Q: What does WC give for the (101̄0) NbTiGe surface (P6̄2m, hexagonal) (5.9 Å film)?
A: The DOS within ~0.2 eV of E_F is 1.278 states/eV per atom.

Q: What does MGGAC give for YVO4 (I41/amd)?
A: The calculated largest E_g near the Fermi energy is 3.588 eV and the calculated occupied-unoccupied gap is 3.588 eV.
As measured, it has a band gap of 3.8 eV (zircon, single crystal, optical absorption and reflectance).

Q: What does DFT (LDA) give for the (010) Ag₂Te₂S surface (C2/m, monoclinic) (8.5 Å film)?
A: The electron work function is 5.2 eV.

Q: What does hybrid DFT (HSE06) give for the (100) surface of SrGeV2O8 (C2/m) (4.2 Å film)?
A: The calculated E_g is 2.3 eV.

Q: What does WC give for the (001) pyrite-type SiN₂ surface (8.9 Å film)?
A: The conduction band minimum below the vacuum level is 2.6 eV.

Task: estimate the DFT (r2SCAN) result for the (110) surface of Hf3Ni2Si4 (C2/m) (10.7 Å film).
Answer: DOS within ~0.2 eV of E_F 0.341 states/eV per atom

Task: estimate the DFT-PBEsol result for CrMo3C2N2 (P3m1).
Answer: stiffness matrix element C33 843.3 GPa, stiffness matrix element C44 272.1 GPa, isotropic Poisson ratio (VRH) 0.222, v_L (polycrystal) 9.120 km/s, transverse sound velocity v_t of the polycrystalline aggregate 5.454 km/s and Debye temperature from elastic constants 848.4 K

Q: What does HISS give for a neutral vacancy on the As sublattice in Mo₂P₃As (Cm, monoclinic) (36-atom cell)?
A: The DOS within ~0.4 eV of E_F is 0.157 states/eV per atom.